Calculated properties

TlGaSeTe [P3m1, trigonal]
functional: PBE+D3(BJ)
formation enthalpy: -0.22 eV/atom

MnFeCoNi intermetallic [Pmm2, orthorhombic]
functional: LDA
remark: doubtful: it includes the strain energy of another functional's geometry
formation enthalpy: 0.05 eV/atom

β-Si3N4 [P63/m]
functional: PBEsol+D3(BJ)
remark: doubtful: it includes the strain energy of another functional's geometry
formation enthalpy: -1.44 eV/atom
expt.: formation enthalpy = -828 kJ/mol (powder, 298.15 K, fluorine combustion calorimetry)

ScGe₂SbS₅ [P3m1, trigonal]
functional: SevenNet-0 (machine-learned potential)
remark: doubtful: it includes the strain energy of another functional's geometry
formation enthalpy: -0.63 eV/atom